Computed values

With mTASK, we obtain for HfSiO4 (I41/amd) a computed largest eigenvalue gap in the neighborhood of the Fermi level of 7.107 eV and a computed occupied-unoccupied gap of 7.107 eV. Experimentally, HfSiO4 (amorphous) has a band gap of 6.0 eV.
Calculations on neutral Ga on the Se site (Ga(Se)) (site 2 of 3) in In4Ga2Te3Se3 (P3m1) (36-atom cell) with r2SCAN+D3(BJ) yield a computed largest eigenvalue gap in the neighborhood of the Fermi level of 0.562 eV and a computed occupied-unoccupied gap of 0.000 eV.
With HSE06+D3(BJ), we obtain for Pb on the Ga site (Pb(Ga)) (site 5 of 7) in Ga7AlTe4Se4 (P3m1) (1 in 21) a computed largest eigenvalue gap in the neighborhood of the Fermi level of 0.577 eV, a computed occupied-unoccupied gap of 0.000 eV and a largest on-site spin moment of 0.079 Bohr magnetons.
Calculations on a neutral La-on-Al antisite (site 2 of 2) in LaBiAl2O6 (R3) (40-atom cell) with PBEsol yield a computed largest eigenvalue gap in the neighborhood of the Fermi level of 2.745 eV and a computed occupied-unoccupied gap of 2.745 eV.
With HSEsol, we obtain for Pb substituting for Sn in BaB2SnO6 (R-3) (1 in 4) a computed largest eigenvalue gap in the neighborhood of the Fermi level of 4.282 eV and a computed occupied-unoccupied gap of 4.282 eV.
With HSE06, we obtain for a neutral N-site vacancy (V(N)) (site 3 of 8) in GaAl4B3N8 (Cm) (32-atom cell) a computed largest eigenvalue gap in the neighborhood of the Fermi level of 2.559 eV, a computed occupied-unoccupied gap of 1.262 eV, a total spin magnetic moment of the cell of 1 Bohr magnetons and a largest on-site spin moment of 0.054 Bohr magnetons.
With HSE06, we obtain for LiLa2FeO6 (lithium lanthanum iron oxide) (R-3) (remark: not the ground state) a computed largest eigenvalue gap in the neighborhood of the Fermi level of 2.417 eV, a computed occupied-unoccupied gap of 2.417 eV and a largest on-site spin moment of 2.793 Bohr magnetons.
With HSE06+D3(BJ), we obtain for a neutral Ga-site vacancy (V(Ga)) (next to 1 In and 3 Se) in InGa3Se3S (R3m) (32-atom cell) a computed largest eigenvalue gap in the neighborhood of the Fermi level of 1.009 eV and a computed occupied-unoccupied gap of 0.000 eV.
With r²SCAN, we obtain for a neutral Cu-site vacancy (V(Cu)) in KCuHfS3 (potassium copper hafnium sulfide) (Cmcm) (36-atom cell) (remark: doubtful: the moment doesn't fit the electron count, so bands are partly filled on this k-mesh) a computed largest eigenvalue gap in the neighborhood of the Fermi level of 1.092 eV and a computed occupied-unoccupied gap of 0.000 eV. In the lab, undoped KCuHfS3 (Cmcm) shows a band gap of 1.7 eV (powder, diffuse reflectance).
With HSE06, we obtain for vanadium on the Mg site in wurtzite-derived MgGeN2 (1 in 8) a computed largest eigenvalue gap in the neighborhood of the Fermi level of 1.598 eV, a computed occupied-unoccupied gap of 1.458 eV, a total spin magnetic moment of the cell of 3 Bohr magnetons and a largest on-site spin moment of 2.261 Bohr magnetons. In the lab, MgGeN2 (Pna21) shows a band gap of 4.28 eV (film, optical transmittance).
With r2SCANh, we obtain for Si on the P site (Si(P)) in Na2ThP2 (sodium thorium phosphide) (P-3m1) (1 in 18) a computed largest eigenvalue gap in the neighborhood of the Fermi level of 0.928 eV, a total spin magnetic moment of the cell of 1 Bohr magnetons and a largest on-site spin moment of 0.188 Bohr magnetons.
With HSE06, we obtain for neutral Cu in an interstitial position (Cu(i)) in KB2SbO6 (R-3) (40-atom cell) a computed largest eigenvalue gap in the neighborhood of the Fermi level of 3.658 eV and a computed occupied-unoccupied gap of 0.000 eV.
With r²SCAN, we obtain for a neutral Cs-site vacancy (V(Cs)) in CsRb2Au3As2 (cesium rubidium gold arsenide) (R-3m) (32-atom cell) a computed largest eigenvalue gap in the neighborhood of the Fermi level of 1.544 eV and a computed occupied-unoccupied gap of 0.000 eV.
Calculations on Br on the S site (Br(S)) (site 2 of 2) in Pb4S3Te (Cmmm) (1 in 12) with AM05 yield a computed largest eigenvalue gap in the neighborhood of the Fermi level of 0.356 eV and a computed occupied-unoccupied gap of 0.000 eV.
Calculations on C substituting for P in SnPS3 (P21/c) (1 in 8) with HSE06 yield a computed largest eigenvalue gap in the neighborhood of the Fermi level of 2.147 eV and a computed occupied-unoccupied gap of 0.000 eV.
With HSE06, we obtain for LaYCu2O2Te2 (P4mm) a computed largest eigenvalue gap in the neighborhood of the Fermi level of 2.023 eV and a computed occupied-unoccupied gap of 2.023 eV.